Calculated properties

| formula | space group | system | method | remark | top zone-centre optical mode [1/cm] | experimental value |
|---|---|---|---|---|---|---|
| intermetallic Mg2AuCu | Fm-3m, #225 | - | PBEsol | without LO-TO splitting | 275 | - |
| SiO2 | C2, #5 | -1.6% biaxial strain in the (010) plane | HSE06 | without LO-TO splitting | 1239 | unstrained SiO2 (P42/mnm): highest zone-centre phonon = 966.2 cm⁻¹ (Raman) |
| GdKO2 (gadolinium potassium oxide) | R-3m, #166 | - | SevenNet-0 (machine-learned potential) | without LO-TO splitting | 475 | - |
| intermetallic Zr3Sc3Ru2Au4 | I4/mmm, #139 | - | r2SCAN | without LO-TO splitting | 259 | - |